Computed values

With DFT (PBE), we obtain for trigonal Cs3Sb2Br9 [#164] (ε_[1-100] = +2%, uniaxial) a mean atomic volume of 41 Å3/atom. Experiment gives unstrained Cs3Sb2Br9 (P-3m1) a volume of 37.80 Å³/atom (diffraction). Calculations on Zn3Mn [#221] with BLYP (remark: not the ground state) yield a mean atomic volume of 14 Å3/atom. As measured, it has a volume of 14.38 Å³/atom (diffraction). Calculations on AuGaZr2O6 [Pmm2] with DFT (PBEsol) yield a mean atomic volume of 14 Å3/atom. With DFT-LDA, we obtain for TiSiS4 [#115] a mean atomic volume of 21 Å3/atom.